crystal; symmetry; system; method; remark; result; measured
cubic HfCa6S8; Fm-3m; temperature: 300, grain: 20, mass of: S, mass: 16.0; Boltzmann equation in r²SCAN, with S's mass set to 16; -; "mean lattice thermal conductivity at 300 K by the Boltzmann equation in r2SCAN, with one element's mass changed 5.73 W/(m K); lattice thermal conductivity in its best direction at 300 K by the Boltzmann equation in r2SCAN, with one element's mass changed 5.73 W/(m K); lattice thermal conductivity in its worst direction at 300 K by the Boltzmann equation in r2SCAN, with one element's mass changed 5.73 W/(m K); ratio of the best direction's lattice thermal conductivity to the worst's at 300 K by the Boltzmann equation in r2SCAN, with one element's mass changed 1.00; mean lattice thermal conductivity with one isotope of each element at 300 K by the Boltzmann equation in r2SCAN, with one element's mass changed 5.82 W/(m K); mean width of the phonons, as a share of their frequency, at 300 K by the Boltzmann equation in r2SCAN, with one element's mass changed 1.32 %"; -
trigonal AlZnAsS; P3m1; -; r²SCANh; -; formation energy -0.8 eV per atom; -
tetragonal MoIn2O6; P42/mnm; -; perturbation theory (r²SCAN); -; electronic permittivity, as AMSET was given it 5.8; -
SrCu2O2; I41/amd; -; perturbation theory (r²SCAN+U); -; electronic permittivity, as AMSET was given it 5.1; -
MgB9N; R-3m; -; r2SCAN meta-GGA; -; magnetic moment 0.0 μB per atom; -
Mg4ZnSe5; P21; temperature: 300, grain: 20; Boltzmann equation in the hybrid HSE06; -; "mean lattice thermal conductivity at 300 K by the Boltzmann equation in HSE06 11.82 W/(m K); lattice thermal conductivity in its worst direction at 300 K by the Boltzmann equation in HSE06 10.91 W/(m K); ratio of the best direction's lattice thermal conductivity to the worst's at 300 K by the Boltzmann equation in HSE06 1.17; mean width of the phonons, as a share of their frequency, at 300 K by the Boltzmann equation in HSE06 0.88 %; share of the lattice thermal conductivity that is tunnelling between modes at 300 K by the Boltzmann equation in HSE06 1.70 %; mean lattice thermal conductivity in HSE06 at 300 K in grains of 20 nm 2.9 W/(m K)"; -
rhombohedral Sc2GeTe; R-3m; -; r2SCAN meta-GGA; -; "shear modulus 45 GPa; Young's modulus 113 GPa"; -
defect chalcopyrite Al2ZnTe4; -; (101) surface; r²SCAN+rVV10; -; surface energy 0.6 J/m²; -
orthorhombic WScO4; Cmmm; -; r²SCAN+U; -; "density 6.93 g/cm³; energy above competing phases -14 meV/atom"; -
Ni2InO4; Fd-3m; (331) surface; r2SCAN meta-GGA; -; surface energy 1.4 J/m²; -
orthorhombic In3ZnZr2; Cmmm; -; r²SCAN+rVV10; -; formation energy -0.4 eV per atom; -
A15 AuTi3; -; -; r²SCAN+rVV10; the magnetic order is undecided; magnetic moment 0.0 μB per atom; -
BaZrN2; P4/nmm; -; r2SCAN meta-GGA; -; "density 5.83 g/cm³; energy above competing phases -136 meV/atom; cohesive energy 5.86 eV/atom"; -
spinel In2MgO4; -; -; DD-RSH-CAM with spin-orbit coupling; -; calculated excess of the least direct gap over the band gap by DD-RSH-CAM 0.00 eV; -
monoclinic FePSe; P21/c; -; r2SCAN meta-GGA; -; magnetic moment 0.0 μB per atom; -
orthorhombic VScLiO4; Imma; -; Boltzmann equation in r²SCAN; without scattering by spins; "ratio of the best direction's lattice thermal conductivity to the worst's at 300 K by the Boltzmann equation in r2SCAN 1.27; lattice thermal conductivity in its worst direction at 300 K by the Boltzmann equation in r2SCAN 6.28 W/(m K); mean lattice thermal conductivity at 300 K by the Boltzmann equation in r2SCAN 7.22 W/(m K)"; -
orthorhombic VTaB3; Cmcm; -; r²SCAN, harmonic; -; "top of the phonon spectrum by r2SCAN 851 cm⁻¹; lowest phonon among the waves that double the cell (negative if imaginary) by r2SCAN 68 cm⁻¹; ratio of the lowest phonon gap's upper edge to its lower (1 if there is no gap) by r2SCAN 1.37; harmonic heat capacity per volume at 298 K by r2SCAN 2.973 MJ/(m³·K)"; -
Nb8Fe; R-3; wavelength: 633, thickness: 10; r²SCAN+rVV10; -; "least plasma energy over polarisations 4.36 eV; ratio of the second-greatest to the greatest of the three principal plasma energies 1; reflectance at 633 nm 65 %; plasmonic quality −ε1/ε2 at 633 nm 0.37; lightness L* 83; redness a* 1"; -
Fe2GeSi; P4/mmm; (103) surface, no spin; r²SCAN+rVV10; -; work function 4.8 eV; -
orthorhombic Ni13Co3; Amm2; (111) surface; r²SCAN+rVV10; -; surface energy 2.6 J/m²; -
orthorhombic Ga6La4O15; Ima2; -; r2SCAN meta-GGA; -; "free path beyond which half of the heat is carried at 300 K by the Boltzmann equation in r2SCAN 13.7 nm; share of the heat-carrying phonons' scattering that is by four-phonon collisions at 300 K by the Boltzmann equation in r2SCAN 26.6 %"; -
chalcopyrite CdSnP2; I-42d; -; r2SCAN meta-GGA; -; "shear modulus 31 GPa; Young's modulus 81 GPa"; -
orthorhombic ZrHf2N4; Pnma; -; r²SCAN with independent particles and HSE06's gap, where absorption reaches 1 per μm; 0.35 eV above the gap; photon energy at which absorption reaches 1 per μm 2.34 eV; -
In2TiO5; Pnma; -; r2SCAN meta-GGA; -; bulk modulus 183 GPa; -
rhombohedral BiZr5; R32; -; r2SCAN meta-GGA; -; "shear modulus 44 GPa; Young's modulus 114 GPa"; -
α-VCuO3; -; -; r2SCAN meta-GGA; -; "density 4.90 g/cm³; energy above competing phases 51 meV/atom; cohesive energy 5.28 eV/atom"; -
ZnSO4; Cmcm; -; r²SCAN+U; -; calculated band gap 4.5 eV; -
Li3PdH2; P4/mmm; -; r2SCAN meta-GGA; the magnetic order is undecided; magnetic moment 0.1 μB per atom; -
V2C; P-3m1; -; r²SCAN+D4; -; volume 11 Å³ per atom; V2C (Pbcn): volume = 10.99 Å³/atom (diffraction)
tetragonal Rh3Ti4; I4/mmm; -; r²SCAN-L; -; magnetic moment 0.0 μB per atom; -
rhombohedral YNaS2; R-3m; -; HSE06 with spin-orbit coupling where it matters, averaged at 300 K, over all directions; -; mean hole mass in HSE06 1.18 mₑ; -
monoclinic Zr4C2O; C2/m; -; r²SCAN, with independent particles; -; "film's extinction coefficient k at 193 nm 1.85; film's refractive index n at 193 nm 1.89; thickness for an optical density of 3 at 193 nm 57 nm"; -